Computed values

Hf8C3N2 in C2/m, No. 12 / DFT (r2SCAN) / density 12.86 g/cm³ / energy above competing phases 19 meV/atom / cohesive energy 7.56 eV/atom / states at Fermi level 0.37 per eV per atom
As2S5 in Fdd2, No. 43 / r2SCAN+rVV10 / density 2.61 g/cm³ / energy above competing phases 267 meV/atom / cohesive energy 2.93 eV/atom
BeTe in F-43m, No. 216, temperature: 300, mass of: Be, mass: 40.0 / Boltzmann equation in r2SCAN, with Be's mass set to 40 / share of the lattice thermal conductivity that is tunnelling between modes at 300 K by the Boltzmann equation in r2SCAN, with one element's mass changed 0.34 % / share of the heat-carrying phonons' scattering that is by four-phonon collisions at 300 K by the Boltzmann equation in r2SCAN, with one element's mass changed 9.6 % / free path beyond which half of the heat is carried at 300 K by the Boltzmann equation in r2SCAN, with one element's mass changed 231.8 nm / lattice thermal conductivity along a at 300 K by the Boltzmann equation in r2SCAN, with one element's mass changed 47.64 W/(m K) / lattice thermal conductivity along b at 300 K by the Boltzmann equation in r2SCAN, with one element's mass changed 47.64 W/(m K) / lattice thermal conductivity along c at 300 K by the Boltzmann equation in r2SCAN, with one element's mass changed 47.64 W/(m K)
Y3Ni6Ga2 in Im-3m, No. 229 / DFT (r2SCAN) / shear modulus 57 GPa / Young's modulus 146 GPa
Ta6Mo5Pt in Immm, No. 71 / DFT (r2SCAN) / calculated band gap 0.00 eV
Ca2BeN2 in I4/mmm, No. 139 / hybrid DFT (HSE06) / calculated band gap 2.02 eV
zinc-blende InP, temperature: 300 / hybrid DFT (HSE06) / lattice thermal conductivity along c at 300 K by the Boltzmann equation in HSE06 81.64 W/(m K) [experiment: thermal conductivity = 68 W/(m K) (300 K, handbook value)]
ferroelectric LiNbO3 / Boltzmann equation in r2SCAN / share of the lattice thermal conductivity that is tunnelling between modes at 300 K by the Boltzmann equation in r2SCAN 10.15 % / ratio of the best direction's lattice thermal conductivity to the worst's at 300 K by the Boltzmann equation in r2SCAN 1.34 / lattice thermal conductivity in its worst direction at 300 K by the Boltzmann equation in r2SCAN 4.12 W/(m K) / mean width of the phonons, as a share of their frequency, at 300 K by the Boltzmann equation in r2SCAN 3.00 % / mean lattice thermal conductivity at 300 K by the Boltzmann equation in r2SCAN 4.58 W/(m K) / mean lattice thermal conductivity in r2SCAN at 300 K in grains of 50 nm 3.3 W/(m K) [experiment: thermal conductivity = 4.434 W/(m K) (295 K)]
HfSeS in P3m1, (11-20) surface / r2SCAN+rVV10 / surface energy 1.00 J/m²
LaSeI in Pmmn, No. 59 / DFT (r2SCAN) / density 4.45 g/cm³ / energy above competing phases 25 meV/atom / cohesive energy 4.64 eV/atom
NiMnSc2O6 in P21/c / HSE06, on the structure from r2SCAN+U, of the electrons alone, at long wavelengths / birefringence 0.076 / refractive index 2.354
Mn5Ni8Sn3 in Pm-3m / DFT (r2SCAN) / calculated band gap 0.00 eV
Ti4MoC5 in R-3m, No. 166 / fully quasi-harmonic phonons in HSE06 (with r2SCAN's k-mesh correction) / mean linear thermal expansion at 300 K in the full quasi-harmonic approximation by HSE06 6.4 10⁻⁶/K
tetragonal BaO2 in I4/mmm / hybrid DFT (HSE06) / calculated band gap 3.82 eV
ZnIn2SiN4 in I-42m, (102) surface / DFT (r2SCAN) / surface energy 1.79 J/m²
NaCdSbS3 in C2/c, No. 15 / Boltzmann equation in r2SCAN / share of the lattice thermal conductivity that is tunnelling between modes at 300 K by the Boltzmann equation in r2SCAN 21.37 % / ratio of the best direction's lattice thermal conductivity to the worst's at 300 K by the Boltzmann equation in r2SCAN 1.49 / lattice thermal conductivity in its worst direction at 300 K by the Boltzmann equation in r2SCAN 0.77 W/(m K) / mean width of the phonons, as a share of their frequency, at 300 K by the Boltzmann equation in r2SCAN 4.64 % / mean lattice thermal conductivity in r2SCAN at 300 K 0.965 W/(m K)
La2Al2Ge3 in R-3m, No. 166 / DFT (r2SCAN) / density 5.26 g/cm³ / energy above competing phases 41 meV/atom / cohesive energy 4.48 eV/atom / states at Fermi level 0.25 per eV per atom
Lu3TaO7 in C2221, No. 20 / r2SCANh / static permittivity 21.2
Sc4N3(01-15) slab in R-3m, No. 166 / DFT (r2SCAN) / work function 2.88 eV
Hf2Mo2C3(10-17) slab in R-3m, No. 166 / DFT (r2SCAN) / work function 3.84 eV
MnFe5Al6 in Cmmm, No. 65 / r2SCAN, with independent particles / film's extinction coefficient k at 193 nm 2.53 / film's refractive index n at 193 nm 1.64 / thickness for an optical density of 3 at 193 nm 42 nm
Sc8GaS4 in I4/m, No. 87 / DFT (r2SCAN) / shear modulus 47 GPa / Young's modulus 118 GPa
AgIn2AsTe2 in Cc, temperature: 600, bands: hse06, carriers: electrons, doping: 19 / AMSET without the carriers' screening of phonons (r2SCAN's bands fitted to HSE06's, with spin-orbit coupling) / Seebeck coefficient with 10¹⁹ electrons per cm³ at 600 K by AMSET -94 μV/K
SrCaSi4 in I-4m2, spin-orbit: if heavy / r2SCAN with the coupling to phonons / Sommerfeld coefficient γ in r2SCAN, with any correction for spin-orbit coupling 5.24 mJ/(mol K²)
marcasite-type RuAs2 in Pnnm, No. 58 / DFT (r2SCAN) / lattice thermal conductivity in its best direction at 300 K by the Boltzmann equation in r2SCAN 36.75 W/(m K) / rise in the lattice thermal conductivity in r2SCAN at 300 K with one isotope of each element 10.0 %
MgCdSi2As4 in I-4, No. 82 / hybrid DFT (HSE06) / lattice thermal conductivity along a at 300 K by the Boltzmann equation in HSE06 10.95 W/(m K) / lattice thermal conductivity along b at 300 K by the Boltzmann equation in HSE06 10.95 W/(m K) / lattice thermal conductivity along c at 300 K by the Boltzmann equation in HSE06 9.70 W/(m K) / free path beyond which half of the heat is carried at 300 K by the Boltzmann equation in HSE06 277.2 nm / mean lattice thermal conductivity with one isotope of each element at 300 K by the Boltzmann equation in HSE06 10.73 W/(m K) / share of the heat-carrying phonons' scattering that is by four-phonon collisions at 300 K by the Boltzmann equation in HSE06 10.6 %
BaDy2PdO5 in P4/mbm, No. 127 / DFT (r2SCAN) / lattice thermal conductivity along a at 300 K by the Boltzmann equation in r2SCAN 2.90 W/(m K) / lattice thermal conductivity along b at 300 K by the Boltzmann equation in r2SCAN 2.90 W/(m K) / lattice thermal conductivity along c at 300 K by the Boltzmann equation in r2SCAN 3.86 W/(m K) / free path beyond which half of the heat is carried at 300 K by the Boltzmann equation in r2SCAN 10.0 nm / mean lattice thermal conductivity with one isotope of each element at 300 K by the Boltzmann equation in r2SCAN 3.24 W/(m K) / share of the heat-carrying phonons' scattering that is by four-phonon collisions at 300 K by the Boltzmann equation in r2SCAN 8.5 %
Ba2NiUO6 in Fm-3m / Meep, on r2SCAN+U with the gap of HSE06 / wire grid's extinction ratio at 193 nm 21.2 dB / wire grid's transmittance at 193 nm 36 %
P4S3(011) slab in Pnma, No. 62 / r2SCAN+rVV10 / surface energy 0.15 J/m²
Sc4P3S in Cmmm, No. 65 / DFT (r2SCAN) / phonon-limited resistivity at 300 K along the best direction in r2SCAN, with any correction for spin-orbit coupling 13.54 μΩ cm
xenotime-type ScAsO4 / r2SCAN+rVV10 / energy of formation -2.53 eV per atom
Sr3ZnO4 in R-3c, No. 167 / DFT (r2SCAN) / lattice thermal conductivity along a at 300 K by the Boltzmann equation in r2SCAN 2.85 W/(m K) / lattice thermal conductivity along b at 300 K by the Boltzmann equation in r2SCAN 2.85 W/(m K) / lattice thermal conductivity along c at 300 K by the Boltzmann equation in r2SCAN 3.05 W/(m K) / free path beyond which half of the heat is carried at 300 K by the Boltzmann equation in r2SCAN 13.8 nm / mean lattice thermal conductivity with one isotope of each element at 300 K by the Boltzmann equation in r2SCAN 2.93 W/(m K) / share of the heat-carrying phonons' scattering that is by four-phonon collisions at 300 K by the Boltzmann equation in r2SCAN 7.0 %